First-principles data

## ordered Hg₀.₂₅Mg₀.₇₅S₀.₂₅Te₀.₇₅ in P3m1, trigonal
r2SCAN+rVV10 results
average volume per atom: 30.8 Å³ per atom

## ordered NaCl₀.₅Br₀.₅ in P4/mmm, tetragonal
DFT (r2SCAN) results
average volume per atom: 24.0 Å³ per atom

## SnMgPb₂Se₄ in P2/m, monoclinic, +0.75% axial strain in the [010] direction
DFT-PBEsol results
average volume per atom: 26.0 Å³ per atom

## PtPdCs₄H₄ in Cmmm, orthorhombic
DFT (r2SCAN) results
average volume per atom: 26.7 Å³ per atom

## GaCuGe₂O₆ in R3, rhombohedral
HSEsol+SOC results
average volume per atom: 9.5 Å³ per atom

## Zn₃Si in Pmm2, orthorhombic
DFT-PBEsol results
average volume per atom: 14.7 Å³ per atom

## Ni₂PdPtSi₂ in P4mm, tetragonal, +1.6% axial strain in the [001] direction
DFT (LDA) results
average volume per atom: 12.3 Å³ per atom

## Bi₂Ba₃ in P-3m1, trigonal
DFT (LDA) results
average volume per atom: 43.4 Å³ per atom

## Cu₃P in P6₃/mmc, hexagonal
PET-OMAD-S (machine-learned potential) results
average volume per atom: 12.2 Å³ per atom
measured: Cu3P (P63cm): volume = 12.48 Å³/atom (diffraction)

## MgZnSe2 in Cm
DFT (r2SCAN) results
average volume per atom: 24.5 Å³ per atom

## AlNaCs₂Br₅F in I4mm, tetragonal
DFT-PBEsol results
average volume per atom: 29.0 Å³ per atom

## PtRhVTi in Pmmm, orthorhombic
MACE-MPA-0 (machine-learned potential) results
average volume per atom: 14.7 Å³ per atom

## zinc-blende MgSe in F-43m
DFT (LDA) results
average volume per atom: 25.3 Å³ per atom

## K2NiF4-type Ca₂SiO₄
hybrid DFT (HSE06) results
average volume per atom: 10.6 Å³ per atom
measured: Ca2SiO4 (P21/c): volume = 12.24 Å³/atom (diffraction)

## GaN in P4₂/mnm, tetragonal, at 4 GPa
DFT-PBEsol results
average volume per atom: 11.6 Å³ per atom
measured: GaN (P63mc) at ambient pressure: volume = 11.52 Å³/atom (diffraction)

## AgTiHf in P4/nmm, tetragonal
DFT (r2SCAN) results
average volume per atom: 18.7 Å³ per atom

## RhCaGe₃ in I4mm, tetragonal
DFT (LDA) results
average volume per atom: 18.5 Å³ per atom

## MoMgSrBaO₆ in F-43m, cubic, at 15 GPa
DFT-PBEsol results
average volume per atom: 11.6 Å³ per atom

## V2TiO5 in Cmcm
DFT (r2SCAN) results
average volume per atom: 11.3 Å³ per atom

## Cu₁₀PtCo in C2/m, monoclinic, at 3 GPa
DFT (r2SCAN) results
average volume per atom: 11.7 Å³ per atom

## Sr2BaCaMg2P2As2 in Cm
DFT-PBEsol results
average volume per atom: 27.2 Å³ per atom

## Fe₃SnGe₂ in P6/mmm, hexagonal
DFT (r2SCAN) results
average volume per atom: 15.7 Å³ per atom

## Co₂AuLa in R3m, rhombohedral
DFT-PBEsol results
average volume per atom: 18.7 Å³ per atom

## Au2GeSSe2 in Cmc21
PET-OMat-S (machine-learned potential) results
remark: doubtful: it relaxed to a cell whose proportions differ from the given one's by over 8%
average volume per atom: 31.0 Å³ per atom

## hawleyite (CdS)
PET-MAD-S 1.6 (machine-learned potential) results
average volume per atom: 25.4 Å³ per atom
measured: volume = 24.81 Å³/atom (diffraction)

## RhTa₄ in I4/m, tetragonal
SevenNet-l3i5 (machine-learned potential) results
remark: doubtful: it relaxed to a cell whose proportions differ from the given one's by over 8%
average volume per atom: 17.6 Å³ per atom

## In₃RuMg₂ in R-3m, rhombohedral
DFT-PBEsol results
average volume per atom: 20.7 Å³ per atom

## Pd₃Mg₂Sb in P-3m1, trigonal, biaxial ε∥ = -1.2%, (0001) plane
DFT-PBEsol results
average volume per atom: 16.1 Å³ per atom

## Sc₂SSe₂ in Immm, orthorhombic, biaxial ε∥ = +3%, (001) plane
MS0 results
average volume per atom: 24.7 Å³ per atom

## ordered W₀.₆₂₅Mo₀.₃₇₅ in P4/mmm, tetragonal
HSEsol+SOC results
average volume per atom: 15.4 Å³ per atom

## ZrLi₂P₂ in P-3m1, trigonal
WC results
average volume per atom: 16.8 Å³ per atom

## cubic perovskite CsGeBr₃
DFT-PBEsol results
average volume per atom: 32.8 Å³ per atom